DFT results

Within r2SCAN0, Al3P2Sb in P3m1 is found to have a calculated band-gap energy of 1.7 eV.
Within DFT (r2SCAN), V2CIn in P63/mmc, no. 194 is found to have an electronic density of states near the Fermi level (within about 0.2 eV) of 0.629 states/eV per atom.
AlIn2ScN4 in P2/m, no. 10 was studied in AM05, where its electron effective mass equals 0.16 mₑ.
Within DFT-PBEsol, Ta7Ti in P4/mmm, no. 123 is found to have an atomic volume of 18 Å³/atom.
carbon dioxide (CO2) in R-3m, no. 166 was studied in TASK, where its calculated Eg (direct) equals 9.738 eV.
α-tantalum hemicarbide in P-3m1, no. 164 (+2.4% shear strain between [11-20] and [1-100]) was studied in DFT-PBEsol, where its lowest zone-center optical phonon frequency (negative if imaginary) equals 123.7 cm⁻¹.
Within PET-OMAD-S (machine-learned potential), TiMg4SiO8 in F-43m, no. 216 is found to have a bulk modulus B0 of 166 GPa.
Ba4PoTe3 in Pm-3m (+0.8% biaxial strain in the (001) plane) was studied in DFT (r2SCAN), where its mass density equals 5.225 g/cm3, its average distance from each atom to its closest neighbor equals 3.542 Å, its min. Ba–1NN distance equals 3.542 Å, its maximum first-shell bond length around barium equals 3.578 Å and its strain along the (001) plane normal equals -0.207 %.
Within DFT (LDA), CuAu3Hf2 in P4mm, no. 99 is found to have an electronic density of states near the Fermi level (within about 0.2 eV) of 0.490 states/eV per atom.
Within OFR2, CGe2Si5 in P3m1, no. 156 (+2.25% shear strain between [11-20] and [1-100]) is found to have an electronic density of states near the Fermi level (within about 0.2 eV) of 0.069 states/eV per atom.
Within r2SCAN+SOC, RhNiF6 in R-3, no. 148 is found to have a magnetic moment per atom of 0.4 μB per atom.
Within DFT (LDA), Hf6Se5S in P-62m, no. 189 (remark: doubtful: it includes the strain energy of another functional's geometry) is found to have a formation energy referenced to the P63/mmc phases of HfSe and HfS of 9.317 meV per atom.
Cd2SSe in R3m, no. 160 was studied in hybrid DFT (HSE06), where its calculated Eg (direct) equals 1.646 eV.
Within DFT (r2SCAN), SnMg in P-6m2, no. 187 is found to have an electronic density of states near the Fermi level (within about 0.2 eV) of 0.442 states/eV per atom, a Drude plasma energy ħω_p averaged over directions of 9.413 eV, a Drude plasma frequency for light polarized in the basal plane of 9.996 eV, a c-axis unscreened plasma energy of 8.124 eV, an orientation-averaged ρλ product of 7.862 10⁻¹⁶ Ω m² and a basal-plane resistivity scaling figure of merit (ρ0λ) of 7.231 10⁻¹⁶ Ω m².
BaInSi2Ge in Imm2 was studied in hybrid DFT (HSE06), where its calculated band-gap energy equals 0.0 eV.
BaCaF2 in R-3m (+1.6% uniaxial strain along [11-20]) was studied in DFT (LDA), where its strain energy equals 0.767 meV per atom and its stress along the uniaxial loading direction (positive for tension) equals 0.715 GPa.
Within SCAN, HfZrMoRh in P4mm is found to have a calculated band-gap energy of 0.0 eV.
In experiments on unstrained CuBC4N4 (P-43m), the density is 1.849 g/cm³ (from X-ray cell). In experiments on unstrained CuBC4N4 (P-43m), a = 5.431 Å (X-ray diffraction). CuBC4N4 in P-43m (-1.2% biaxial strain in the (111) plane) was studied in DFT (r2SCAN), where its a-axis length equals 5.375 Å, its mass density equals 1.909 g/cm3, its average distance from each atom to its closest neighbor equals 1.271 Å, its min. B–1NN distance equals 1.581 Å, its maximum first-shell bond length around boron equals 1.581 Å and its strain along the (111) plane normal equals 1.772 %.
Within PBEsol+D3, Cd4Mg2S3Se3 in P3m1, no. 156 (at 1.5 GPa) is found to have an atomic volume of 24 Å³/atom.
HfPt2Au in I4/mmm (+1% biaxial strain in the (001) plane) was studied in hybrid DFT (HSE06), where its calculated band-gap energy equals 0.0 eV.
Measurements on Y2O3 (cubic, Ia-3) find a band gap of 5.6 eV. Within BEEF-vdW, A-type Y2O3 in P-3m1 is found to have a calculated band-gap energy of 4.2 eV.
As measured, unstrained AgAlO2 (3-layer polytype, R-3m) has a highest zone-centre phonon of 711 cm⁻¹ (powder, Raman). delafossite silver aluminate in R-3m, no. 166 (+2.4% biaxial strain in the (10-10) plane) was studied in DFT (r2SCAN) (remark: without LO-TO splitting), where its highest phonon wavenumber at q = 0 (without LO–TO splitting) equals 668 cm⁻¹.
TlHgCl in P4/nmm, no. 129 was studied in HSE12, where its calculated band-gap energy equals 0.0 eV.
Experimentally, unstrained MgTe (P63mc) has a volume of 33.00 Å³/atom (diffraction). wurtzite magnesium telluride (-1.5% biaxial strain in the (0001) plane) was studied in PET-MAD-S 1.6 (machine-learned potential), where its atomic volume equals 33 Å³/atom.
As measured, Ru2SrO6 (P-31m) has a highest zone-centre phonon of 632.5 cm⁻¹ (layered hexagonal, Ru honeycomb, powder, 300 K, polarized Raman). Ru2SrO6 in P-31m, no. 162 was studied in DFT-PBEsol (remark: without LO-TO splitting), where its highest phonon wavenumber at q = 0 (without LO–TO splitting) equals 653 cm⁻¹.
Cu3Ca in R-3m, no. 166 was studied in r2SCAN+SOC, where its electronic density of states near the Fermi level (within about 0.2 eV) equals 0.385 states/eV per atom and its mean Fermi velocity ⟨vF⟩ equals 7.423 10⁵ m/s.
BeOsSi in I4mm was studied in MACE-MPA-0 (machine-learned potential), where its bulk modulus B0 equals 275 GPa.
Within DFT-PBEsol, ZnMg3Si2O8 in P-3m1, no. 164 is found to have an electron effective mass of 0.39 mₑ.
Bi2Sc3 in R-3m, no. 166 was studied in hybrid DFT (HSE06), where its electronic density of states near the Fermi level (within about 0.2 eV) equals 0.826 states/eV per atom.
Cs5H3F2 in C2/m, no. 12 was studied in hybrid DFT (HSE06), where its calculated band-gap energy equals 3.9 eV.
Ag2FePd3 in P4/mmm, no. 123 was studied in GAM, where its magnetic moment per atom equals 0.6 μB per atom.
As measured, unstrained GaSe (3-layer polytype, R3m) has a = 3.755, c = 23.92 Å. As measured, unstrained GaSe (phase not stated) has a density of 5.03 g/cm³ (298 K). Within HSE06+D3, gamma-GaSe in R3m (+1.6% uniaxial strain along [1-100]) is found to have an a-axis length of 3.802 Å, a lattice parameter c of 24.45 Å, a mass density of 4.886 g/cm3, an average distance from each atom to its closest neighbor of 2.456 Å, a min. Ga–1NN distance of 2.450 Å and a maximum first-shell bond length around gallium of 2.473 Å.